First-principles data

Formula & Space group & Case & Theory & Remark & Result & expt. \\
\hline
orthorhombic RuMnSe$_4$ & #65 & - & DFT (LDA) & - & net magnetic moment μ 0.44 Bohr magnetons per atom & - \\
tetragonal CaPbNb$_2$O$_6$ & #123 & - & MACE-MPA-0 (machine-learned potential) & - & bulk modulus B$_0$ 171 GPa & - \\
orthorhombic SrSc$_2$TiO$_6$ & #26 & - & MACE-MPA-0 (machine-learned potential) & - & cell volume per atom 12.5 Å3/atom & - \\
trigonal PbSi$_3$C$_2$Ge$_2$ & #156 & at p = 4 GPa & rev-vdW-DF2 & - & volume strain ε$_V$ -4.539 % & - \\
cubic TaAl$_3$ & #221 & in the TaIr$_3$ lattice & DFT-PBE & - & calculated band gap E$_g$ 0.00 eV & unstrained TaAl3 (I4/mmm): band gap 0 eV (metallic, no gap) \\
rock-salt CaS & - & - & DFT-r2SCAN & - & m.p. 2677 K & melting point 2500 °C \\
orthorhombic ordered CdSe$_{0.25}$Te$_{0.75}$ & #25 & - & DFT-r2SCAN & - & cell volume per atom 33.6 Å3/atom & - \\
hexagonal Sc$_2$YAlO$_6$ & #187 & - & DFT-PBEsol & without LO-TO splitting & top zone-centre optical mode 810 cm⁻¹ & - \\
monoclinic Si$_4$CSn$_3$ & #6 & uniaxial strain ε = +0.8% along [100] & DFT-r2SCAN & - & maximum first-shell bond length around silicon 2.714 angstrom; average transverse strain -0.242 % & - \\
orthorhombic SrPbTi$_2$O$_6$ & #25 & - & DFT-PBEsol & - & bulk modulus B$_0$ 122 GPa & - \\
orthorhombic TiTaO$_4$ & #36 & - & SevenNet-0 (machine-learned potential) & - & lowest q = 0 optical phonon frequency ν$_{opt}$ (minus sign if imaginary) -42.26 cm⁻¹ & - \\
rhombohedral IrCo & #166 & uniaxial strain ε = -0.8% along [11-20] & DFT-PBE & not the ground state & net magnetic moment μ 0.83 Bohr magnetons per atom & - \\
tetragonal Cu$_2$CN$_2$ & #139 & - & DFT-PBEsol & doubtful & mean high-frequency relative permittivity 6.703; static refractive index n(0) averaged over directions 2.589 & - \\
GaAlN2 & P3m1 & -3% biaxial strain in the (0001) plane & DFT-PBEsol & - & lowest q = 0 optical phonon frequency ν$_{opt}$ (minus sign if imaginary) 80.66 cm⁻¹; mean high-frequency relative permittivity 5.089; static refractive index n(0) averaged over directions 2.256; double refraction (n$_e$ − n$_o$) 0.075 & Al0.5Ga0.5N (alloy, P63mc): electronic permittivity 4.4 (film, in the basal plane, infrared ellipsometry) \\
orthorhombic Hf$_2$SnGeO$_8$ & #71 & (100)-plane biaxial strain: +1%, cell clamped out of plane & DFT-PBE & - & total energy per atom referenced to zero strain 2.799 meV atom⁻¹; avg. in-plane stress (+ = tension) 3.664 GPa & - \\
monoclinic WPtS$_2$Se$_2$ & #12 & at p = 3 GPa & rVV10 & - & density of states within about 0.2 eV of the Fermi energy 0.484 states/eV per atom & - \\